MgCdHg3S5 (space group R3m, No. 160) by DFT (PBEsol) (remark: without LO-TO splitting) => highest zone-center phonon frequency 352 cm-1
TiFeIrIn (space group F-43m, No. 216) by SOGGA (remark: without LO-TO splitting) => highest zone-center phonon frequency 233 cm-1
WCo3Al2 (space group P4/mmm, No. 123), -0.75% (001) biaxial strain by hybrid DFT (HSE06) (remark: without LO-TO splitting) => highest zone-center phonon frequency 434 cm-1
sodium diselenide (NaSe) (space group P-1, No. 2) by DFT (r2SCAN) (remark: without LO-TO splitting) => highest zone-center phonon frequency 244 cm-1
WC-type molybdenum phosphide by optB88-vdW (remark: without LO-TO splitting) => highest zone-center phonon frequency 392 cm-1; vs measured: highest zone-centre phonon = 409 cm⁻¹ (single crystal, Raman at room temperature)
TaPd (space group P4/nmm), -1.5% biaxial strain in the (001) plane by HISS (remark: without LO-TO splitting) => highest zone-center phonon frequency 219 cm-1
calcium hexafluorozirconate (CaZrF6) (space group C2/m, No. 12), fixed CaTiF6 cell by DFT (PBEsol) (remark: without LO-TO splitting) => highest zone-center phonon frequency 631 cm-1; vs measured: unstrained CaZrF6 (Fm-3m): highest zone-centre phonon = 637 cm⁻¹ (powder, 295 K, micro-Raman)
PtCu2Al (space group P4/mmm) by vdW-DF (remark: without LO-TO splitting) => highest zone-center phonon frequency 260 cm-1
Ba2BiTaO6 (space group C2/m), -2% uniaxial strain along [001] by DFT (r2SCAN) (remark: without LO-TO splitting) => highest zone-center phonon frequency 784 cm-1
NbAuLi (space group Cmme, No. 67) by PET-OMat-S (machine-learned potential) (remark: without LO-TO splitting) => highest zone-center phonon frequency 347 cm-1
BaAg2SiSe4 (space group I-42m, No. 121), +0.5% (001) biaxial strain by HISS (remark: without LO-TO splitting) => highest zone-center phonon frequency 432 cm-1
Ni2HfGe2 (space group I4/mmm) by DFT (PBEsol) (remark: without LO-TO splitting) => highest zone-center phonon frequency 313 cm-1
CsRb2Au3As2 (space group R-3m, No. 166) by PET-OMAD-S+D3(BJ) (machine-learned potential) (remark: without LO-TO splitting) => highest zone-center phonon frequency 235 cm-1
Ca2Co2BSi (space group Immm, No. 71), -2% (100) biaxial strain by DFT (r2SCAN) (remark: without LO-TO splitting) => highest zone-center phonon frequency 863 cm-1
AsB3O6 (space group C2, No. 5) by DFT (PBEsol) (remark: without LO-TO splitting) => highest zone-center phonon frequency 1468 cm-1
MgSiSe3 (space group R-3) by DFT (PBEsol) (remark: without LO-TO splitting) => highest zone-center phonon frequency 392 cm-1
Pt5Ag (space group P4/mmm) by DFT (PBEsol) (remark: without LO-TO splitting) => highest zone-center phonon frequency 193 cm-1
Rb2NaInF6 (space group I4/m, No. 87) by DFT (r2SCAN) (remark: doubtful; without LO-TO splitting) => highest zone-center phonon frequency 514 cm-1
calcium tungsten oxide (CaWO4) (space group I4_1/a, No. 88), +3% axial strain along [001] at fixed cross-section by DFT (r2SCAN) (remark: without LO-TO splitting) => highest zone-center phonon frequency 921 cm-1; vs measured: unstrained CaWO4 (I41/a): highest zone-centre phonon = 911 cm⁻¹ (room-temperature Raman scattering)
Al5As2Sb3 (space group R-3m, No. 166), -1% (11-20) biaxial strain by DFT (r2SCAN) (remark: without LO-TO splitting) => highest zone-center phonon frequency 294 cm-1
stannite-type Cu2CdSnTe4, +2.25% uniaxial strain parallel to [100] by GAM (remark: without LO-TO splitting) => highest zone-center phonon frequency 164 cm-1; vs measured: unstrained Cu2CdSnTe4 (I-42m): highest zone-centre phonon = 196 cm⁻¹ (powder, Raman)
δ′-niobium mononitride by PET-OMAD-S (machine-learned potential) (remark: without LO-TO splitting) => highest zone-center phonon frequency 658 cm-1
Te2As2Se (space group R-3m, No. 166) by PBEsol+D3 (remark: without LO-TO splitting) => highest zone-center phonon frequency 221 cm-1
AuNi3 (space group Pm-3m) by hybrid DFT (HSE06) (remark: without LO-TO splitting) => highest zone-center phonon frequency 255 cm-1